Computed values

| formula | space group | case | method | remark | valence band maximum below the vacuum level [eV] | measured |
|---|---|---|---|---|---|---|
| BiSbSe2Te | R3m | free-standing 2D crystal, 1-layer | PBE+D3(BJ) | - | 5.56 | - |
| InSb3Te6 | - | free-standing 2D crystal | HSEsol | doubtful | 5.15 | - |
| BN | Fmm2 | free-standing 2D crystal, 5 layers thick | LAK | - | 5.92 | - |
| anosovite-type Ta3N5 (001) surface | - | 10.2-Å-thick slab | optB88-vdW | - | 4.81 | Ta3N5 (orthorhombic, Cmcm): ionisation energy = 6.2 eV (nanostructure, UPS) |
| In2SbAs | Cm | (010) surface, 20.1 Å film | r2SCAN | - | 4.88 | - |
| ThCr2Si2-type BaRu2As2 | I4/mmm | (101) surface, 3.9 Å film | r2SCAN | - | 4.34 | - |
| alpha-AlLiO2 (11-20) surface | - | 5.6-Å-thick slab | HSE06@PBE | - | 7.23 | - |
| orthorhombic ZnGeN2 (100) surface | - | 8.2-Å-thick slab | PBE | - | 5.50 | - |
| AlGaN2 | - | (11-20) thin film, approximately 8 Å thick, with B on the outermost Ga sites | PBE | - | 5.29 | - |
| GaInTe5 (100) surface | I-4 | 7.9-Å-thick slab | HSE06@PBE | - | 5.71 | - |
| AlGaAsSb (11-20) surface | P3m1 | 10.6-Å-thick slab | PBE+D3(BJ) | - | 4.74 | - |
| W3Se5S | - | free-standing 2D crystal | LDA | doubtful | 5.34 | - |
| Pb2SSe (11-20) surface | R-3m | 8.6-Å-thick slab | LAK | - | 4.87 | - |
| GaInO3 | - | (100) thin film, around 13 Å in thickness, indices relative to the ordered structure's axes | r2SCAN | - | 7.02 | - |
| HgCdS2 | - | (11-20) thin film, thickness ≈ 8 Å, indexed as {110} in the underlying cubic cell | RPBE+D3 | - | 5.74 | - |
| Zn4MgSSe4 (11-20) surface | R3m | 4.0-Å-thick slab | PBE | - | 5.88 | - |
| Sn2SSe | Pmc21 | sheet, 2 layers | HSE06@PBE | doubtful | 4.61 | - |
| W2MoS3Se3 | - | sheet | LDA | doubtful | 5.55 | - |
| WSSe | - | neutral S vacancy in a sheet, 36-atom cell | HSEsol | doubtful | 6.20 | - |
| GaIn3TeSe3 | Cm | free-standing 2D crystal, 2 layers thick | PBEsol+D3(BJ) | doubtful | 5.65 | - |
| α-HgS (10-10) surface | - | 4.8-Å-thick slab | PBEsol | doubtful: a label or description may not fit the structure that was computed | 5.98 | HgS (phase not stated): ionisation energy = 5.9 eV (photoelectric threshold) |
| Sc2Ge2S5 | P-3m1 | free-standing 2D crystal, 2 layers thick | r2SCAN | - | 6.13 | - |
| wurtzite AlP | P63mc | (10-10) surface, 10.0 Å film | HSE06@PBE | - | 6.19 | - |
| TiHf2S6 | C2/m | free-standing 2D crystal, 2 layers thick | PBEsol | - | 6.25 | - |
| rock-salt PbSe | Fm-3m | (110) surface, 4.4 Å film | HSE06 | - | 5.26 | - |
| Sn2PbO3 (010) surface | P21/m | 7.9-Å-thick slab | PBEsol | - | 4.46 | - |
| ScAlO3 | R3c | (11-20) surface, 10.1 Å film | RPBE | - | 6.47 | - |
| In2Sc3N5 (010) surface | Immm | 6.9-Å-thick slab | PBE | - | 4.00 | - |
| BAlN2 (010) surface | Pmn21 | 10.1-Å-thick slab | LDA | - | 4.83 | - |
| Nb3N5 (001) surface | Cmcm | 10.3-Å-thick slab | PBE | - | 4.75 | - |
| ZnMgCl4 | P2/m | free-standing 2D crystal, 1-layer | RPBE+D3 | - | 7.84 | - |
| GaS | R-3m | free-standing 2D crystal, 2 layers thick | PBE0+D3(BJ)-ATM | - | 6.84 | GaS (P63/mmc): ionisation energy = 6.5 eV (ultraviolet photoemission in ultrahigh vacuum) |